DFT results

intermetallic Ti5Rh4Al (P4/mmm) by PET-OMat-S (machine-learned potential) (remark: without LO-TO splitting) => ω_max(Γ) 312 cm⁻¹
intermetallic In5Zn (Pmma) by MACE-MPA-0 (machine-learned potential) (remark: without LO-TO splitting) => ω_max(Γ) 135 cm⁻¹
barium nickel tin germanide (BaNiSnGe2) (I4mm) by SevenNet-l3i5 (machine-learned potential) (remark: without LO-TO splitting) => ω_max(Γ) 177 cm⁻¹
ZnMoO4 (I41/a) by vdW-DF-cx (remark: without LO-TO splitting) => ω_max(Γ) 834 cm⁻¹; vs measured: ZnMoO4 (P2/c): highest zone-centre phonon = 878 cm⁻¹ (powder, FT-Raman)
magnesium aluminum oxide (Mg2Al2O5) (P63/mmc) by DFT (PBEsol) (remark: without LO-TO splitting) => ω_max(Γ) 761 cm⁻¹
Li2SiTe3 (Imm2) by vdW-DF-C09 (remark: without LO-TO splitting) => ω_max(Γ) 388 cm⁻¹
carbon disulfide (P42/mnm) by CHGNet 0.3.0+D3(BJ) (machine-learned potential) (remark: doubtful: it relaxed to a cell whose proportions differ from the given one's by over 8%; without LO-TO splitting) => ω_max(Γ) 1696 cm⁻¹; vs measured: CS2 (Cmce): highest zone-centre phonon = 1530 cm⁻¹ (ATR infrared)
Mg3SSe2 (P3m1) by PET-OMAD-S (machine-learned potential) (remark: without LO-TO splitting) => ω_max(Γ) 361 cm⁻¹
Au6Si (P4/mmm) by BEEF-vdW (remark: without LO-TO splitting) => ω_max(Γ) 244 cm⁻¹
RhCd3Cu4 (I4/mmm) by HISS (remark: without LO-TO splitting) => ω_max(Γ) 195 cm⁻¹
yttrium platinum boride (YPt3B2) (P6/mmm) by DFT (PBEsol) (remark: without LO-TO splitting) => ω_max(Γ) 565 cm⁻¹
C4H6I2N2Zn (Cmcm), at 4 GPa by r2SCAN+D3(BJ) (remark: without LO-TO splitting) => ω_max(Γ) 3213 cm⁻¹
Lu2ScAuO6 (P-1) by SevenNet-0 (machine-learned potential) (remark: without LO-TO splitting) => ω_max(Γ) 614 cm⁻¹
intermetallic Ni8AgSn3 (P-6m2) by PET-OMat-S (machine-learned potential) (remark: without LO-TO splitting) => ω_max(Γ) 251 cm⁻¹
CsInTe2 (Ama2) by PET-OMAD-S (machine-learned potential) (remark: without LO-TO splitting) => ω_max(Γ) 194 cm⁻¹
calcium zinc oxide (CaZn7O12) (Im-3) by PET-OMat-S (machine-learned potential) (remark: without LO-TO splitting) => ω_max(Γ) 543 cm⁻¹
Mg3ZnSe2Te2 (R3m) by PET-OMat-S (machine-learned potential) (remark: without LO-TO splitting) => ω_max(Γ) 302 cm⁻¹
Ba2Ag4In3Ga (P-4m2) by PET-OMat-S (machine-learned potential) (remark: doubtful: it relaxed to a cell whose proportions differ from the given one's by over 8%; without LO-TO splitting) => ω_max(Γ) 138 cm⁻¹
intermetallic Mn4Co2PdNi (Amm2) by PET-OMat-S (machine-learned potential) (remark: without LO-TO splitting) => ω_max(Γ) 289 cm⁻¹
intermetallic Zr5Cu2Al (I4/mmm) by PET-OMat-S (machine-learned potential) (remark: without LO-TO splitting) => ω_max(Γ) 247 cm⁻¹
intermetallic Fe2Ir4Pt3 (C2/m) by PET-OMat-S (machine-learned potential) (remark: not the ground state; without LO-TO splitting) => ω_max(Γ) 210 cm⁻¹
yttrium cobalt oxide (Y3CoO) (P4/mbm) by PET-OMat-S (machine-learned potential) (remark: without LO-TO splitting) => ω_max(Γ) 376 cm⁻¹
Y2Zr6SO (Fm-3m) by SevenNet-0 (machine-learned potential) (remark: without LO-TO splitting) => ω_max(Γ) 373 cm⁻¹
Ge5Si4C (Imm2) by MACE-MPA-0 (machine-learned potential) (remark: without LO-TO splitting) => ω_max(Γ) 504 cm⁻¹